Computed values

Calculations on the palladium nickel silicide PdNi3Si4 (space group Pm, monoclinic) with PET-OMat-S (machine-learned potential) yield an average volume per atom of 12.9 A^3/atom.
With MACE-MPA-0 (machine-learned potential), we obtain for the titanium platinum nickel silicide TiPt2NiSi4 (space group Pm, monoclinic) an average volume per atom of 14.6 A^3/atom.
Calculations on the gallium aluminum phosphide Ga2AlP3 (space group Cc, monoclinic) (+2.25% uniaxial strain along [001]) with PBEsol yield an average volume per atom of 20.5 A^3/atom.
Calculations on SnGe2Te3 (space group P-3m1, trigonal) (+1% biaxial strain in the (0001) plane) with PET-OMat-S (machine-learned potential) yield an average volume per atom of 29.2 A^3/atom.
With rev-vdW-DF2, we obtain for the molybdenum rhenium selenide MoReSe4 (space group R3m, rhombohedral) an average volume per atom of 20.4 A^3/atom.
Calculations on B2 ScAg (space group Pm-3m) with PBE yield an average volume per atom of 20.3 A^3/atom. In experiments on it, the volume is 19.86 Å³/atom (diffraction).
Calculations on CaMgNH (space group I41md) with PBE yield an average volume per atom of 13.6 A^3/atom.
With PBE, we obtain for the tantalum niobium tungsten carbide TaNbWC3 (space group P-62c, hexagonal) an average volume per atom of 11.8 A^3/atom.
Calculations on cubic indium digermanate (at 4.5 GPa) with RPBE yield an average volume per atom of 10.9 A^3/atom. In the lab, In2Ge2O7 (C2/m) at ambient pressure shows a volume of 12.73 Å³/atom (300 K, diffraction).
With PET-MAD-S 1.6 (machine-learned potential), we obtain for Na2MoO4 (disodium molybdate) (space group Fd-3m, cubic) an average volume per atom of 13.3 A^3/atom. Experimentally, Na2MoO4 (Fd-3m) has a volume of 13.50 Å³/atom (298 K, diffraction).
With r²SCAN, we obtain for GaZnPS (space group R3m, rhombohedral) (-1% biaxial strain in the (0001) plane) an average volume per atom of 19.8 A^3/atom.
With PBEsol, we obtain for the strontium cadmium tin oxide SrCdSn2O6 (space group R3, rhombohedral) an average volume per atom of 13.8 A^3/atom.
Calculations on calcite-type gallium orthoborate (space group R-3c, rhombohedral) (-1.5% uniaxial strain along [1-100]) with PBEsol yield an average volume per atom of 8.6 A^3/atom. Measurements on unstrained GaBO3 (R-3c) find a volume of 8.53 Å³/atom (100 K, diffraction).
With PBE, we obtain for intermetallic Ru2CoAgAl4 (space group R-3m, rhombohedral) an average volume per atom of 13.6 A^3/atom.
Calculations on intermetallic Fe3Co10Pt (space group P3m1, trigonal) (+1% biaxial strain in the (0001) plane) with EAM (force field) yield an average volume per atom of 11.6 A^3/atom.
With PET-OMat-S (machine-learned potential), we obtain for the lanthanum chromium germanide LaCrGe3 (space group P6_3/mmc, hexagonal) (+1.5% biaxial strain in the (11-20) plane) an average volume per atom of 19.7 A^3/atom. Experimentally, unstrained LaCrGe3 (P63/mmc) has a volume of 19.20 Å³/atom (295 K, diffraction).
With r²SCAN, we obtain for Zn3CdS2Te2 (space group Cmm2, orthorhombic) (+1% biaxial strain in the (010) plane) an average volume per atom of 25.6 A^3/atom.
Calculations on HfGeSi4N8 (space group Pm) (+1.5% uniaxial strain along [010]) with MACE-MPA-0 (machine-learned potential) yield an average volume per atom of 12.0 A^3/atom.
Calculations on intermetallic Nb3Mo3AgAl (space group Pmm2, orthorhombic) (-1.2% uniaxial strain along [010]) with PBEsol yield an average volume per atom of 16.0 A^3/atom.
Calculations on InGa2B3As6 (space group R3, rhombohedral) (at 3 GPa) with rev-vdW-DF2 yield an average volume per atom of 17.9 A^3/atom.
With PBEsol, we obtain for Pt4GeSi (space group C2/m) (at 6 GPa) an average volume per atom of 15.4 A^3/atom.
Calculations on InLiOTe (space group Pmm2, orthorhombic) (-2.25% biaxial strain in the (001) plane) with r²SCAN (remark: doubtful: it relaxed to a cell whose proportions differ from the given one's by over 8%) yield an average volume per atom of 21.2 A^3/atom.
With MACE-MPA-0 (machine-learned potential), we obtain for the hafnium zirconium oxide HfZr3O8 (space group R-3m, rhombohedral) an average volume per atom of 11.3 A^3/atom.
With CHGNet 0.3.0+D3(BJ) (machine-learned potential), we obtain for MoW3S3Se5 (space group P3m1, trigonal) (-1.2% biaxial strain in the (0001) plane) an average volume per atom of 18.7 A^3/atom.
With BLYP, we obtain for the yttrium scandium nitride YSc2N3 (space group I4/mmm, tetragonal) an average volume per atom of 13.1 A^3/atom.
With PBE, we obtain for rock-salt PbSe (space group Fm-3m) an average volume per atom of 29.9 A^3/atom. Measurements on it find a volume of 28.45 Å³/atom (120 K, diffraction).
Calculations on Pb4SSeTe2 (space group R3m) (+1% biaxial strain in the (0001) plane) with GFN1-xTB (tight binding) yield an average volume per atom of 27.3 A^3/atom.
Calculations on GaInPAs (space group Pmm2, orthorhombic) with PET-OMat-S (machine-learned potential) yield an average volume per atom of 25.1 A^3/atom.
Calculations on PbCl2-type barium difluoride with SevenNet-0 (machine-learned potential) yield an average volume per atom of 18.9 A^3/atom. When BaF2 (Fm-3m) is measured, the volume is 19.86 Å³/atom (diffraction).
Calculations on Pb3SeTe2 (space group P-3m1, trigonal) with PBE yield an average volume per atom of 33.4 A^3/atom.
Calculations on HgS (mercury(II) sulfide) (space group P6_3mc, hexagonal) (+1% uniaxial strain along [11-20]) with Stillinger-Weber (force field) yield an average volume per atom of 25.2 A^3/atom. In experiments on unstrained HgS (F-43m), the volume is 25.05 Å³/atom (diffraction).
With r²SCAN, we obtain for Sn3GeSe4 (space group I4/mmm, tetragonal) an average volume per atom of 26.0 A^3/atom.